DFT results

When rhombohedral K3B6O10Br (space group No. 160) is calculated with r²SCAN+D3, the lattice constant a is 10.088 Å and the lattice constant c is 8.779 Å. As measured, it has a = 10.125, c = 8.869 Å (296 K, diffraction).
We ran BEEF-vdW on inyoite (CaB3O3(OH)5·4H2O) and found that its lattice constant a is 8.608 Å, its lattice constant b is 12.481 Å, its lattice constant c is 10.867 Å and its cell angle β is 114.09 degrees.
We ran r²SCAN+D3 on orthorhombic NbSbO4 (space group No. 33) and found that its lattice constant a is 5.538 Å, its lattice constant b is 4.891 Å and its lattice constant c is 11.862 Å. In experiments on it, a = 5.557, b = 4.932, c = 11.795 Å (diffraction, on the paper's own axes).
We ran G₀W₀@PBE on TlTaS3 (space group Pnma) (on the r2SCAN structure) and found that its calculated band gap is 1.19 eV. Experiment gives it a band gap of 0.78 eV (chain structure of edge-sharing double octahedra, powder, optical measurement).
We ran PET-OMAD, Reuss's bound at 300 K, on a structure that the potential relaxed and DFT didn't on monoclinic MgWO4 and found that its bulk modulus is 133 GPa. As measured, it has a bulk modulus of 160 GPa (wolframite, powder, high-pressure x-ray diffraction).
We ran RPBE on orthorhombic Ba4B11O20F (space group No. 36) (remark: it relaxed far from the starting structure) and found that its formation energy is -2.56 eV/atom.
We ran PBE+D3 on orthorhombic MnGeO3 (space group No. 61) (remark: D3 may have made this false) and found that its lattice constant a is 5.479 Å, its lattice constant b is 19.387 Å and its lattice constant c is 9.261 Å. Measurements on MnGeO3 (Pbca) find a = 5.477, b = 19.267, c = 9.248 Å (diffraction, on the paper's own axes).
When orthorhombic CsSc(SeO3)2 (space group No. 62) is calculated with HSE06+D3, the calculated least direct gap is 5.92 eV. Experimentally, it has an optical gap of 5.2 eV (298 K, UV-vis diffuse reflectance).